Computed values

| Compound | Space group | Case | Method | Remark | Result | expt. |
|---|---|---|---|---|---|---|
| GdPtBi | F-43m | - | DFT-HSE06 | - | maximum site-projected spin moment 6.917 Bohr magnetons | ordered moment 7.6 μB (half-Heusler (MgAgAs type), for Gd, 0 K, neutron powder diffraction) |
| Mn2ZnS3 | Immm, #71 | (001) surface plane, 5.3 Å film | HSE03 | not the ground state | maximum site-projected spin moment 4.317 Bohr magnetons | - |
| TiFeCl6 | R3, #146 | - | DFT (LDA) | - | maximum site-projected spin moment 3.521 Bohr magnetons | - |
| CuAl2O4 spinel | - | - | DFT-r2SCAN | - | maximum site-projected spin moment 0.667 Bohr magnetons | - |
| low cristobalite (SiO2) | - | Ga-on-Si substitution, 1 in 8 | DFT-PBEsol | - | maximum site-projected spin moment 0.120 Bohr magnetons | - |
| MnCoSn2O6 | R3 | - | rSCAN | not the ground state | maximum site-projected spin moment 4.500 Bohr magnetons | - |
| Fe4Pt2NiPdB4 | Amm2, #38 | - | DFT-PBE | doubtful: the cells may differ in a second way, such as a distortion that only some of them made, so their differences needn't come from the stated change | maximum site-projected spin moment 2.513 Bohr magnetons; mixing energy relative to Fe2PtNiB2 and Fe2PtPdB2 in the Fmm2 structure -15.22 meV/atom | - |
| ilmenite NiTiO3 | R-3 | (0001) surface, 9.0 Å film | DFT-r2SCAN | not the ground state | maximum site-projected spin moment 1.554 Bohr magnetons | - |